First-principles data

Ni2TiIn [Fm-3m] by MACE-MPA-0 (a learned potential that was trained on PBE), at its own relaxed structure and not DFT's -> cell volume per atom 14.4 Å³ per atom
Ta2NiS5 [Cmcm] by r²SCAN -> cell volume per atom 20.7 Å³ per atom
CsInTe2 [C2/c] by HSE -> cell volume per atom 44.7 Å³ per atom [observed: volume = 42.56 Å³/atom (293 K, diffraction)]
Zn3As2 [P42/nmc] by vdW-DF3-opt2 -> cell volume per atom 20.6 Å³ per atom [observed: volume = 20.33 Å³/atom (diffraction)]
UB2 [P6/mmm] by PBE+D3 -> cell volume per atom 10.7 Å³ per atom [observed: volume = 11.28 Å³/atom (diffraction)]
K2SO4 [Pnma] by LAK -> cell volume per atom 15.0 Å³ per atom [observed: volume = 15.17 Å³/atom (50 K, diffraction)]
SrMn2As2 [P-3m1] by BEEF-vdW -> cell volume per atom 23.5 Å³ per atom
SrFe2As2 [I4/mmm] by RPBE -> cell volume per atom 19.9 Å³ per atom [observed: volume = 19.04 Å³/atom (diffraction)]
γ'-MoC [P6_3/mmc] by optB88-vdW -> cell volume per atom 10.6 Å³ per atom
CeRhAs [Pnma] by HSEsol -> cell volume per atom 20.6 Å³ per atom [observed: volume = 19.92 Å³/atom (diffraction)]
CsPbI2Br [Pnma] by GGA-PBE -> cell volume per atom 47.3 Å³ per atom [observed: CsPbI2Br (P21/m): volume = 48.16 Å³/atom (295 K, diffraction)]
hexagonal LuMnO3 [P6_3cm] by B3LYP -> cell volume per atom 12.2 Å³ per atom [observed: volume = 11.96 Å³/atom (293 K, diffraction)]
La5Si3 [I4/mcm] by GGA-PBEsol -> cell volume per atom 26.6 Å³ per atom [observed: volume = 28.05 Å³/atom (diffraction)]
monoclinic CaSi2O5 by BEEF-vdW -> cell volume per atom 10.4 Å³ per atom [observed: volume = 10.00 Å³/atom (diffraction)]
Na2O2 [P-62m] by rev-vdW-DF2 -> cell volume per atom 12.5 Å³ per atom [observed: volume = 12.48 Å³/atom (diffraction)]
La2O2(SO4) [C2/c] by vdW-DF2 -> cell volume per atom 14.7 Å³ per atom
chalcopyrite ZnGeAs2 [I-42d] by HSEsol -> cell volume per atom 22.1 Å³ per atom [observed: volume = 22.40 Å³/atom (diffraction)]
Cs2Hg6S7 [P4_2nm] by GGA-PBE -> cell volume per atom 29.2 Å³ per atom [observed: volume = 27.62 Å³/atom (215 K, diffraction)]
VCl3 [R-3] by rVV10 -> cell volume per atom 22.3 Å³ per atom [observed: volume = 22.62 Å³/atom (diffraction)]
Be3Al2Si6O18 [P6/mcc] by r2SCAN, at 300 K with vibrations -> cell volume per atom 11.8 Å³ per atom [observed: volume = 11.63 Å³/atom (diffraction)]
KBH4 [P42/nmc] by r2SCAN+D4 -> cell volume per atom 11.7 Å³ per atom [observed: volume = 12.01 Å³/atom (diffraction)]
MgCu2 [Fd-3m] by r2SCAN0 -> cell volume per atom 14.4 Å³ per atom [observed: volume = 14.42 Å³/atom (diffraction)]
Ba2ZnSi2O7 [C2/c] by r2SCAN+rVV10 -> cell volume per atom 14.7 Å³ per atom [observed: volume = 14.81 Å³/atom (293 K, diffraction)]
SmBiW2O9 [Pnma] by revTPSS -> cell volume per atom 14.3 Å³ per atom [observed: volume = 14.09 Å³/atom (293 K, diffraction)]